{"formula": "LiTiRhSi", "sg": "F-43m, No. 216", "xc": "DFT (PBEsol)", "remark": "doubtful", "hole effective mass (harmonic mean over directions) [m0]": 1.110}
{"formula": "Pd₄Te₇Se", "sg": "P3m1, No. 156", "xc": "DFT (r2SCAN)", "mass per unit volume [g cm⁻³]": 7.911, "average distance from each atom to its closest neighbor [Å]": 2.669, "length of lattice vector a [Å]": 8.073, "lattice constant c [Å]": 5.199, "mean interatomic distance between tellurium and its 3 nearest neighbouring atoms [Å]": 2.712, "mean interatomic distance between selenium and its 3 nearest neighbouring atoms [Å]": 2.595}
{"formula": "TaNbTe₂", "sg": "P-62m, No. 189", "xc": "r2SCAN+SOC", "electronic DOS in a window of about ±0.4 eV centered on the Fermi energy [states/eV per atom]": 0.660, "enthalpy of mixing ΔH_mix from the P-6m2 end members NbTe and TaTe [meV atom⁻¹]": -6.638}
{"formula": "NiNb", "sg": "P2₁/m, No. 11", "case": "on the lattice of NiHf", "xc": "SevenNet-l3i5 (machine-learned potential)", "remark": "doubtful", "lowest zone-centre optic mode frequency (negative when imaginary) [1/cm]": 40.46}
{"formula": "beta-gallia", "case": "-1.2% biaxial strain in the (100) plane", "xc": "DFT (r2SCAN)", "strain energy [meV atom⁻¹]": 2.489, "⟨σ∥⟩ (tension positive) [GPa]": -3.182}
{"formula": "BaSnS₂", "sg": "Pm, No. 6", "xc": "AFQMC", "atomization energy per atom [eV per atom]": 4.348}
{"formula": "Sr2BiSbO6", "sg": "R-3", "case": "at 2 GPa", "xc": "DFT (PBEsol)", "remark": "without LO-TO splitting", "ω_max(Γ) [1/cm]": 669}
{"formula": "W₄Ti₃", "sg": "R3m, No. 160", "xc": "EAM (force field)", "volume [Å^3/atom]": 16.7}
{"formula": "In₂Ga₂P₂SbAs", "sg": "P2, No. 3", "xc": "hybrid DFT (HSE06)", "volume [Å^3/atom]": 25.7}
{"formula": "Ni₃S", "sg": "Cmcm, No. 63", "case": "+4.5% biaxial strain in the (001) plane", "xc": "OFR2", "electronic DOS in a window of about ±0.2 eV centered on the Fermi energy [states/eV per atom]": 1.174}
{"formula": "Hf2TiC3", "sg": "I4/mmm", "xc": "vdW-DF2", "enthalpy of formation [eV per atom]": -0.95}
{"formula": "PtNi5", "sg": "P4/mmm", "xc": "EAM (force field)", "volume [Å^3/atom]": 11.4}
{"formula": "WAg2Cu", "sg": "P4/mmm", "xc": "EAM (force field)", "G_VRH [GPa]": 38.60, "isotropic Young's modulus in the Voigt–Reuss–Hill (VRH) scheme [GPa]": 106.5, "second-order elastic constant C11 [GPa]": 241.3, "second-order elastic constant C12 [GPa]": 83.09, "second-order elastic constant C13 [GPa]": 120.6, "second-order elastic constant C33 [GPa]": 188.4}
{"formula": "GeSi₃", "sg": "I-42d, No. 122", "case": "+1.5% uniaxial strain along [100]", "xc": "MACE-MPA-0 (machine-learned potential)", "strain energy [meV atom⁻¹]": 1.232, "σ_uniaxial (tensile > 0) [GPa]": 1.272}
{"formula": "Sn₃GeO₄", "sg": "I4mm, No. 107", "xc": "r2SCAN+rVV10", "mass per unit volume [g cm⁻³]": 6.266, "average distance from each atom to its closest neighbor [Å]": 2.120, "length of lattice vector a [Å]": 5.275, "lattice constant c [Å]": 9.387, "mean interatomic distance between tin and its 4 nearest neighbouring atoms [Å]": 2.213, "mean interatomic distance between germanium and its 4 nearest neighbouring atoms [Å]": 2.065}
{"formula": "MgZn₄Se₃Te₂", "sg": "R3m, No. 160", "case": "+2% biaxial strain in the (0001) plane", "xc": "hybrid DFT (HSE06)", "calculated Eg^dir [eV]": 1.568, "strain energy [meV atom⁻¹]": 6.415, "⟨σ∥⟩ (tension positive) [GPa]": 1.902}
{"formula": "Cs2SF4Cl2", "sg": "I4/m", "case": "on the lattice of Cs2SeF4Cl2", "xc": "SG4", "mean clamped-ion dielectric constant": 2.415, "n∞ (orientational average)": 1.554, "linear birefringence (e-ray index minus o-ray index)": 0.191}
{"formula": "Ag₂InAuSn₂", "sg": "P-4m2, No. 115", "xc": "DFT (r2SCAN)", "remark": "without LO-TO splitting", "ω_max(Γ) [1/cm]": 154}
{"formula": "rhombohedral barium titanium oxide", "case": "+1% uniaxial strain along [11-20]", "xc": "DFT (r2SCAN)", "strain energy [meV atom⁻¹]": 0.449, "σ_uniaxial (tensile > 0) [GPa]": 1.279}
{"formula": "Ni2TaPO7", "sg": "Cm", "xc": "HISS", "remark": "not the ground state", "lowest zone-centre optic mode frequency (negative when imaginary) [1/cm]": 85.79}
{"formula": "cobalt distannide", "sg": "I4/mcm, No. 140", "case": "+1.2% uniaxial strain along [100]", "xc": "r2SCAN+SOC", "volume [Å^3/atom]": 18.1, "measured": "unstrained CoSn2 (I4/mcm): volume 18.42 Å³/atom (diffraction)"}
{"formula": "potassium hexafluororuthenate(V)", "sg": "R-3, No. 148", "xc": "MS2", "magnetization M [μB per atom]": 0.38}
{"formula": "D03 trimanganese silicide", "xc": "PBEsol+DMFT", "long-time d-shell moment in the paramagnet (maximum over sites) [μB]": 2.223, "largest instantaneous d-shell moment m_inst [μB]": 2.699}
{"formula": "TaV₃Ga₂C₂", "sg": "P3m1, No. 156", "xc": "DFT (PBEsol)", "lowest zone-centre optic mode frequency (negative when imaginary) [1/cm]": 87.20, "ρph(300 K) in the ab plane [uOhm cm]": 17.78, "c-axis electron-phonon resistivity at room temperature [uOhm cm]": 45.59, "λ": 0.307, "mean free path le of conduction electrons at room temperature [nm]": 6.009}